Simulation summary

IrAu3OF4 in P-1, triclinic
functional: r²SCAN+rVV10
largest site-resolved magnetic moment: 0.86 μ_B
magnetic polarization J: 0.00 T
magnitude of the spin polarization at the Fermi level: 0.00 %
energy of the lowest non-ferromagnetic order relative to the ferromagnetic state: -14 meV per magnetic atom

ReLi2Cl6 in P-31m, trigonal
functional: DFT-r2SCAN
largest site-resolved magnetic moment: 1.80 μ_B
magnetic polarization J: 0.00 T
energy of the lowest non-ferromagnetic order relative to the ferromagnetic state: -20.4 meV per magnetic atom

Y3Gd2SrKO5Cl6 in Cm, monoclinic
functional: DFT-HSE06
largest site-resolved magnetic moment: 6.88 μ_B
magnetic polarization J: 0.00 T
energy of the lowest non-ferromagnetic order relative to the ferromagnetic state: -21 meV per magnetic atom

MnCeCl6 in P42nm, tetragonal
functional: r²SCAN+U
largest site-resolved magnetic moment: 4.47 μ_B
magnetic polarization J: 0.26 T
energy of the lowest non-ferromagnetic order relative to the ferromagnetic state: 1 meV per magnetic atom

Nb6Mn6BeGe5 in P-62m
functional: r²SCAN+rVV10
remark: the magnetic order is undecided
largest site-resolved magnetic moment: 3.15 μ_B
magnetic polarization J: 0.00 T
magnitude of the spin polarization at the Fermi level: 0.00 %
energy of the lowest non-ferromagnetic order relative to the ferromagnetic state: -2.7 meV per magnetic atom

Fe2YGe2 in I4/mmm, tetragonal
functional: DFT-r2SCAN
largest site-resolved magnetic moment: 2.77 μ_B
magnetic polarization J: 0.74 T
magnitude of the spin polarization at the Fermi level: 4 %
energy of the lowest non-ferromagnetic order relative to the ferromagnetic state: 33 meV per magnetic atom

TaY2S5 in P-1, triclinic
functional: r²SCAN+rVV10
largest site-resolved magnetic moment: 0.34 μ_B
magnetic polarization J: 0.00 T
energy of the lowest non-ferromagnetic order relative to the ferromagnetic state: -26 meV per magnetic atom

BiGaMn2 in P4/nmm, tetragonal
functional: DFT-r2SCAN
largest site-resolved magnetic moment: 3.70 μ_B
magnetic polarization J: 0.00 T
magnitude of the spin polarization at the Fermi level: 0.00 %
energy of the lowest non-ferromagnetic order relative to the ferromagnetic state: -37 meV per magnetic atom

VNiO2 in R-3m, rhombohedral
functional: DFT-HSE06
largest site-resolved magnetic moment: 2.23 μ_B
magnetic polarization J: 0.00 T
energy of the lowest non-ferromagnetic order relative to the ferromagnetic state: -97 meV per magnetic atom

FeNi2Ge3 in Pnma
functional: DFT-r2SCAN
largest site-resolved magnetic moment: 1.91 μ_B
magnetic polarization J: 0.00 T
magnitude of the spin polarization at the Fermi level: 0.00 %
energy of the lowest non-ferromagnetic order relative to the ferromagnetic state: -62 meV per magnetic atom

Be4Pd3Co2 in I4/mmm, tetragonal
functional: DFT-r2SCAN
remark: the magnetic order is undecided
largest site-resolved magnetic moment: 1.80 μ_B
magnetic polarization J: 0.40 T
magnitude of the spin polarization at the Fermi level: 44 %
energy of the lowest non-ferromagnetic order relative to the ferromagnetic state: 0.0 meV per magnetic atom

Cu4CaO3 in Pmma, orthorhombic
functional: DFT-r2SCAN
remark: the magnetic order is undecided
largest site-resolved magnetic moment: 0.19 μ_B
magnetic polarization J: 0.00 T
magnitude of the spin polarization at the Fermi level: 0.00 %
energy of the lowest non-ferromagnetic order relative to the ferromagnetic state: -2 meV per magnetic atom

TiCuNd2O6 in P21/c, monoclinic
functional: DFT-r2SCAN
remark: 4f moments left out
largest site-resolved magnetic moment: 0.67 μ_B
magnetic polarization J: 0.00 T
energy of the lowest non-ferromagnetic order relative to the ferromagnetic state: -5 meV per magnetic atom

NiGaTe2 in P3m1
functional: r²SCAN+rVV10
largest site-resolved magnetic moment: 1.07 μ_B
magnetic polarization J: 0.00 T
magnitude of the spin polarization at the Fermi level: 0.00 %
energy of the lowest non-ferromagnetic order relative to the ferromagnetic state: -111 meV per magnetic atom

GaMnMg2LaP4 in P21/m, monoclinic
functional: r²SCAN+rVV10
largest site-resolved magnetic moment: 2.96 μ_B
magnetic polarization J: 0.00 T
magnitude of the spin polarization at the Fermi level: 0.00 %

MnFe3B8 in Pm
functional: DFT-r2SCAN
remark: the magnetic order is undecided
largest site-resolved magnetic moment: 0.30 μ_B
magnetic polarization J: 0.13 T
magnitude of the spin polarization at the Fermi level: 90 %
energy of the lowest non-ferromagnetic order relative to the ferromagnetic state: 0.0 meV per magnetic atom

HfCrNSe2 in P21/m, monoclinic
functional: r²SCAN+rVV10
remark: the magnetic order is undecided
largest site-resolved magnetic moment: 2.95 μ_B
magnetic polarization J: 0.40 T
energy of the lowest non-ferromagnetic order relative to the ferromagnetic state: 0.0 meV per magnetic atom

TiSc2Si in P4/nmm, tetragonal
functional: DFT-r2SCAN
remark: the magnetic order is undecided
largest site-resolved magnetic moment: 0.67 μ_B
magnetic polarization J: 0.08 T
magnitude of the spin polarization at the Fermi level: 9 %
energy of the lowest non-ferromagnetic order relative to the ferromagnetic state: 3 meV per magnetic atom

GaRhMn in P3m1, trigonal
functional: DFT-r2SCAN
largest site-resolved magnetic moment: 3.83 μ_B
magnetic polarization J: 1.13 T
magnitude of the spin polarization at the Fermi level: 41 %
energy of the lowest non-ferromagnetic order relative to the ferromagnetic state: 8 meV per magnetic atom

cubic CoSe2
functional: vdW-DF-cx
remark: the magnetic order is undecided
largest site-resolved magnetic moment: 0.32 μ_B
magnetic polarization J: 0.09 T
magnitude of the spin polarization at the Fermi level: 16 %
energy of the lowest non-ferromagnetic order relative to the ferromagnetic state: 3 meV per magnetic atom

ordered W0.5Mo0.5Mn in Fm-3m, cubic
functional: DFT-r2SCAN
largest site-resolved magnetic moment: 2.48 μ_B
magnetic polarization J: 0.58 T
magnitude of the spin polarization at the Fermi level: 59 %
energy of the lowest non-ferromagnetic order relative to the ferromagnetic state: 74 meV per magnetic atom

Co2La2S5 in Pnma, orthorhombic
functional: r²SCAN+rVV10
largest site-resolved magnetic moment: 2.44 μ_B
magnetic polarization J: 0.00 T
energy of the lowest non-ferromagnetic order relative to the ferromagnetic state: -80 meV per magnetic atom

CsFeO2 in Pnma
functional: r²SCAN+U
largest site-resolved magnetic moment: 3.66 μ_B
magnetic polarization J: 0.00 T
energy of the lowest non-ferromagnetic order relative to the ferromagnetic state: -357 meV per magnetic atom
experiment: CsFeO2 (Pbca): ordered moment = 3.9 μB (for Fe, neutron powder diffraction)

FeAsO3 in R-3, rhombohedral
functional: r²SCAN+U+rVV10
largest site-resolved magnetic moment: 3.98 μ_B
magnetic polarization J: 0.00 T
energy of the lowest non-ferromagnetic order relative to the ferromagnetic state: -23 meV per magnetic atom